Calculated properties

Calculations on tetragonal AlTiTaO6 (P42nm, no. 102) with r²SCAN+U yield a V/N of 10 Å³/atom.

Calculations on NbMo2Ge2 (P4/mbm) with r2SCAN yield a magnetization M of 0.0 μ_B/atom.

With r2SCAN, we obtain for zinc blende beryllium selenide (F-43m, no. 216) a V/N of 17 Å³/atom.

Calculations on rhombohedral Li2Sn2Te3 (R-3m, no. 166) (element: Sn) with a learned potential, harmonic, on a structure that the potential relaxed and DFT didn't yield a lowest zone-center optical phonon frequency (MLIP, imaginary shown as negative) of 33 cm-1, a ML-potential frequency of the top Gamma-point phonon excluding the LO shift of 301 cm-1, a minimum phonon frequency over cell-doubling q-points with a machine-learned interatomic potential (negative values denote imaginary frequencies) of 15 cm-1, a wavenumber of the largest imaginary mode from a machine-learned force field (written as negative, 0 if absent) of 0 cm-1, an upper limit of the phonon spectrum predicted by an ML potential of 331 cm-1 and an average phonon frequency from a machine-learning interatomic potential of 137 cm-1.

With the Boltzmann equation for a metal (r²SCAN, scaled by Ziman's formula, with PBEsol's spin-orbit correction), we obtain for tetragonal ditantalum boride (Ta2B) (I4/m, no. 87) (spin-orbit: if heavy) a ρph(77 K) from Ziman's formula (r2SCAN, with any SOC correction) of 2.89 μΩ-cm.

Calculations on tetragonal thallium tetrafluoroaluminate (TlAlF4) (P4/mmm, no. 123) with HSE06 with spin-orbit coupling where it matters, averaged at 300 K, over all directions yield a direction-averaged hole mass from HSE06 of 1.53 m_e.

Calculations on rhombohedral Al4C3 (R-3m) with G0W0 from r²SCAN, with spin-orbit coupling where it matters, at 300 K yield a DOS mass of electrons mde from G0W0 quasiparticle bands of 0.90 m_e.

With r2SCAN, we obtain for tetragonal ScSnTe(110) surface (P4/nmm, no. 129) a γ_surf of 0.6 J/m².

With HSE06, we obtain for tetragonal AlCH (P4/nmm, no. 129) a theoretical lowest direct bandgap of 1.78 eV.

With r2SCAN, we obtain for trigonal ReSiB3As4 (P3m1, no. 156) a V/N of 15 Å³/atom.

With r²SCAN+D4, we obtain for triclinic Y2Hg9Ge4F24(001) surface (P-1, no. 2) an electron work function of 4.7 eV.

Calculations on monoclinic BeGaHfN3 (Cc, no. 9) with r2SCAN yield a crystal density of 7.47 g/cm^3, an E_hull (compound itself excluded from the hull) of 139 meV atom⁻¹ and a cohesive energy per atom of 5.71 eV atom⁻¹.

With PBEsol, we obtain for tetragonal Sc6SiN4(110) surface (I4/mmm, no. 139) an electron work function of 3.1 eV.

With HSE06, we obtain for orthorhombic ZrTi3O8 (C222, no. 21) (remark: without LO-TO splitting) a highest-frequency Γ mode without LO–TO splitting of 849 cm-1.

With r2SCAN, we obtain for trigonal Cs2TlIBr2 (P-3m1, no. 164) a crystal density of 4.42 g/cm^3, an E_hull (compound itself excluded from the hull) of 30 meV atom⁻¹ and a cohesive energy per atom of 2.80 eV atom⁻¹.

With r2SCAN, we obtain for the (21-30) surface of LaPd2Cd3 (P6/mmm) a γ_surf of 0.9 J/m².

With PBEsol, we obtain for tetragonal SrScSi (P4/nmm, no. 129) a V/N of 26 Å³/atom.

Calculations on tetragonal ZrTi2Nb2In (P4mm, no. 99) with r2SCAN yield a ΔEf of -0.1 eV atom⁻¹.

Calculations on tetragonal Hf4Zr6Rh9AuSn2Bi8 (P-4, no. 81) (temperature: 900, bands: hse06, carriers: electrons, doping: 19) with perturbation theory (r²SCAN) yield an electronic contribution to the dielectric constant as entered in AMSET of 18.0.

Calculations on Be2GeSiN4 (Pmn21) with evGW0 from r²SCAN yield a minimum direct band gap (evGW0) of 6.71 eV.

With r2SCAN, we obtain for orthorhombic zinc germanium nitride (Pna21, no. 33) (temperature: 300, grain: 2) a lattice contribution to the thermal conductivity at room temperature, maximized over direction (Boltzmann equation, r2SCAN functional) of 67.74 W/(m K), a κL (avg., isotopically pure, 300 K, r2SCAN-BTE) of 69.55 W/(m K), a four-phonon scattering fraction for heat-carrying modes at room temperature from the Boltzmann transport equation with r2SCAN of 3.8 %, a mean free path above which phonons carry half of the heat at room temperature (Boltzmann transport, r²SCAN) of 461.5 nm, a lattice thermal conductivity along the a axis at room temperature from the Boltzmann transport equation with r2SCAN of 62.44 W/(m K) and a κ_lat,b (300 K, BTE, r2SCAN) of 63.18 W/(m K).

Calculations on monoclinic Ca2AuBi (P21/m, no. 11) with r2SCAN yield a magnetization M of 0.0 μ_B/atom.

Calculations on orthorhombic HfTaN2 (Pbcm, no. 57) with r2SCAN yield a crystal density of 14.53 g/cm^3, an E_hull (compound itself excluded from the hull) of 102 meV atom⁻¹, a cohesive energy per atom of 7.51 eV atom⁻¹ and a density of states at the Fermi level of 0.28 per eV per atom.

Calculations on MoS2 (P63/mmc) with LDA yield a frequency of the softest optical mode at the Brillouin-zone center of 35 cm-1 and a highest zone-centre vibrational wavenumber excluding the longitudinal-optical (LO) shift of 475 cm-1. Experimentally, it has a highest zone-centre phonon of 470 cm⁻¹ (300 K, infrared reflectivity).